Ce2Pd2Pb (P4/mbm): theory against experiment

Lattice constant c: calculated: DFT (r2SCAN) 3.741 Å | lab: 3.867 Å (diffraction)
Volume: calculated: PET-OMat-S (machine-learned potential) 23.92 Å³/atom; DFT (r2SCAN) 24.37 Å³/atom; DFT-PBEsol 22.59 Å³/atom | lab: 24.20 Å³/atom (diffraction)
Lattice constant a: calculated: DFT (r2SCAN) 7.904 Å | lab: 7.911 Å (diffraction)